B2 CsCl
functional: vdW-DF2
remark: without LO-TO splitting
highest Γ-point phonon frequency: 93 cm-1
expt.: CsCl (Pm-3m): highest zone-centre phonon = 101 cm⁻¹ (film, far-infrared transmission)

GaGd4SbS9 [Aea2]
functional: r²SCAN+rVV10
E_f: -1.81 eV/atom

defect chalcopyrite Ga2HgS4
functional: SCAN
cell parameter a: 5.554 Å
lattice constant c: 10.279 Å
expt.: a = 5.507, c = 10.23 Å (tetragonal)

sulvanite NbCu3Se4 [P-43m]
functional: optB86b-vdW
cell parameter a: 5.629 Å
expt.: a = 5.638 Å (X-ray diffraction)

AgPdI3O9 [P-1]
functional: rev-vdW-DF2
mean atomic volume: 15.4 Å³/atom
expt.: volume = 15.61 Å³/atom (173 K, diffraction)

LiCu3TiS4 [P-43m]
functional: GGA-PBEsol
E_f: -0.86 eV/atom

intermetallic Y5Sn3 [P6_3/mcm]
functional: BEEF-vdW
cell parameter a: 8.990 Å
lattice constant c: 6.569 Å
expt.: a = 8.902, c = 6.536 Å (hexagonal, hP16)

Cd4As2I3 [Pa-3]
functional: OFR2
cell parameter a: 12.987 Å
expt.: a = 12.993 Å (single crystal, X-ray diffraction)

magnesium silicide Mg2Si [Fm-3m], on the r2SCAN structure
functional: RPA
E_f: -0.22 eV/atom
expt.: formation enthalpy = -63.59 kJ/mol (cubic)

yttrium gallium garnet (Ga5Y3O12)
functional: optB86b-vdW
longitudinal wave velocity v_l: 6.95 km/s
v_T: 3.82 km/s
Debye temperature θ_D: 557 K
expt.: Debye temperature = 584 K (garnet, single crystal, from elastic constants, from measured elastic constants, Brillouin scattering)

cubic AlP, on the r2SCAN structure
functional: HISS
calculated bandgap: 2.63 eV
expt.: band gap = 2.5 eV

thallium silver telluride TlAgTe2 [I-4m2]
functional: r²SCAN+rVV10
E_coh: 2.67 eV/atom

CaC2-type CeC2
functional: HSE
cell parameter a: 3.876 Å
lattice constant c: 6.465 Å
expt.: a = 3.878, c = 6.488 Å (diffraction)

Th3P4-type La3S4
functional: r²SCAN+D3
E_f: -2.52 eV/atom
expt.: formation enthalpy = -401 kcal/mol (298 K)

hcp Cd [P6_3/mmc]
functional: PBE+D3, Reuss's bound, as under hydrostatic pressure
compression modulus: 51 GPa
expt.: bulk modulus = 47.1 GPa

intermetallic Zr5Pb3 [P6_3/mcm]
functional: r²SCAN
mean atomic volume: 23.6 Å³/atom
expt.: volume = 23.04 Å³/atom (diffraction)

CsCl-type CsI [Pm-3m]
functional: SCAN
E_f: -1.75 eV/atom
expt.: formation enthalpy = -337 kJ/mol (298 K)

calcite-type VBO3 [R-3c]
functional: B3LYP
m_spin(V): 1.61 Bohr magnetons

hexagonal InGaO3 [P63/mmc]
functional: B3LYP
cell parameter a: 3.344 Å
lattice constant c: 12.173 Å
expt.: a = 3.31, c = 12.039 Å (database record of J. Inorg. Nucl. Chem. 30)

rock-salt PbSe [Fm-3m]
functional: BLYP
compression modulus: 40 GPa
expt.: bulk modulus = 54.1 GPa (298 K)

Os2RbO6 beta-pyrochlore
functional: LAK
remark: in its own antiferromagnetic order
net magnetization: 0.00 Bohr magnetons per atom

3R-CrCuO2
functional: HSE
cell parameter a: 2.980 Å
lattice constant c: 17.057 Å
expt.: a = 2.973, c = 17.086 Å (delafossite 3R, ceramic, 300 K, hexagonal setting, powder XRD)

MgFe2O4 [Imma], on the r2SCAN+U structure
functional: r²SCAN with its own U and V
calculated bandgap: 3.13 eV

sodium zinc tin sulfide Na2ZnSn2S6 [Fdd2]
functional: HSE06, corrected for spin-orbit coupling
calculated minimum direct band gap: 2.86 eV
expt.: band gap = 2.71 eV (orthorhombic)

rock-salt ThS
functional: r²SCAN+rVV10
E_f: -2.08 eV/atom
expt.: formation enthalpy = -94.5 kcal/mol, or -2.05 eV/atom (single crystal, 298 K)

barium holmium copper oxide BaHo2CuO5 [Pnma]
functional: revPBE
remark: in its own antiferromagnetic order; 4f moments left out
net magnetization: 0.00 Bohr magnetons per atom

In2BP3O12 [P6_3/m]
functional: AM05
cell parameter a: 8.274 Å
lattice constant c: 7.835 Å
expt.: a = 8.17, c = 7.737 Å (293 K, diffraction)

C-type Y2O3, on the r2SCAN structure
functional: PBE0
calculated bandgap: 6.37 eV
expt.: band gap = 5.6 eV (approximate value)

BiAgP2S6 [P-1]
functional: rev-vdW-DF2
E_f: -0.30 eV/atom

In [I4/mmm]
functional: rev-vdW-DF2
mean atomic volume: 26.8 Å³/atom
expt.: volume = 26.02 Å³/atom (diffraction)

cesium terbium cadmium selenide CsTbCdSe3 [Cmcm], on the r2SCAN+rVV10 structure
functional: an optimally tuned hybrid
remark: 4f levels left out
calculated bandgap: 3.82 eV
expt.: band gap = 2.67 eV (single crystal, (010) face)

pyrochlore AgSbO3
functional: DFT-LDA
cell parameter a: 10.178 Å
expt.: a = 10.32 Å (pyrochlore type, X-ray powder diffraction)